compound; symmetry; system; expt.; method; remark; result
ThCr2Si2-type BaPd2As2; I4/mmm, #139; at 1.5 GPa; -; PBEsol; -; electronic density of states near the Fermi level (within about 0.2 eV) 0.430 states/eV per atom
CaRhC; P42/mmc; -; -; r²SCAN; -; E_form -0.1 eV atom⁻¹
Ti7W5; Cmmm, #65; -; -; PET-OMat-S (machine-learned potential); without LO-TO splitting; maximum zone-center phonon frequency (no LO-TO splitting) 250 1/cm
RbGaBr6; P1, #1; -; -; PBEsol; doubtful; directional harmonic mean hole mass ⟨1/mh*⟩⁻¹ 2.641 m_0
BaPbBr; R-3m, #166; -; -; r2SCAN+D3(BJ); -; E_form -1.6 eV atom⁻¹
TiMn2; Fd-3m, #227; spins parallel; -; LDA; -; net magnetization 0.0 μB per atom
Cd3P2O8; P-1, #2; -; -; r²SCAN; -; average electron effective mass 0.40 m_0
C6H10Br2HgN2S4; P-1, #2; at 6 GPa; -; r2SCAN+D3(BJ); doubtful; average electron effective mass 1.94 m_0
RhPt2AlGa; Cmmm, #65; -; -; PBEsol; -; electronic density of states near the Fermi level (within about 0.2 eV) 0.243 states/eV per atom
TiRuAl2; F-43m, #216; +2.25% biaxial strain in the (111) plane; -; MACE-MPA-0 (machine-learned potential); -; "total energy per atom referenced to zero strain 12.24 meV/atom; half-trace of the in-plane stress tensor (compression negative) 5.720 GPa"
Mg2HgMnTe4; P3m1, #156; -; -; M08-SO; not the ground state; theoretical energy band gap 2.9 eV
NiTeBr; C2/m, #12; -; -; rev-vdW-DF2; -; electronic density of states near the Fermi level (within about 0.2 eV) 0.821 states/eV per atom
In8As7Sb; P-4m2, #115; +3.6% biaxial strain in the (001) plane, other dimensions held; -; LDA; -; theoretical energy band gap 0.0 eV
SrNi3O4; Cmmm, #65; -; -; PBEsol+U; -; "electronic density of states near the Fermi level (within about 0.2 eV) 0.433 states/eV per atom; spin polarization around the Fermi energy -99.99 %; largest on-site spin moment 1.324 μ_B"
CoFe7; Fm-3m; -; -; rVV10; doubtful; E_form 0.1 eV atom⁻¹
BaSnZrTiO6; P4mm, #99; -; -; r²SCAN; -; directional harmonic mean hole mass ⟨1/mh*⟩⁻¹ 0.737 m_0
Cs2GeClBr3; Immm, #71; -3% biaxial strain in the (001) plane; -; PBEsol; -; average electron effective mass 0.13 m_0
Na3VTe4; P-43m; -; -; TASK; -; average electron effective mass 3.52 m_0
CsRbCa2As2; P4mm, #99; -; -; r²SCAN; -; E_form -1.1 eV atom⁻¹
Ba2ZnGa; Imm2, #44; -; -; PET-OMat-S (machine-learned potential); -; min. optical phonon freq. at Γ (imag. as negative) 44.64 1/cm
2H-tungsten(IV) telluride; -; at 4 GPa; -; LAK; -; "absorption edge at α = 10 μm⁻¹ 1.554 eV; optical reflectance for 589 nm light 41.96 %; refractive index at 589 nm 4.377; optical extinction coefficient at a wavelength of 589 nm 1.120; refractive index at 193 nm 1.563; optical extinction coefficient at a wavelength of 193 nm 2.403"
SrTi2HfO6; P4/mmm, #123; at 6 GPa; -; PBEsol; -; electronic density of states near the Fermi level (within about 0.2 eV) 0.440 states/eV per atom
Sc2FeCo; P4/mmm, #123; -; -; MACE-MPA-0 (machine-learned potential); -; bulk modulus B 119 GPa
silicon(IV) oxide (SiO2); P2_1/c, #14; -1.5% biaxial strain in the (100) plane; unstrained SiO2 (P42/mnm): optical gap = 8.75 eV (single crystal, 290 K, optical absorption threshold); TASK; -; theoretical lowest direct band-gap energy E_dir 8.588 eV